Simulation summary

Formula; Symmetry; measured; Method; Formation enthalpy [eV/atom]
Ti6ON; P-31c, trigonal; -; DFT-r2SCAN; -1.30
Y2SbTe3; P-4m2, tetragonal; -; r²SCAN+rVV10; -1.35
HgBiSb; Cm, monoclinic; -; r²SCAN+rVV10; 0.05
Co2FeGa; Fm-3m; formation enthalpy -103 kJ/mol (give or take 0.027, at 298 K, by direct synthesis calorimetry); DFT-r2SCAN; -0.25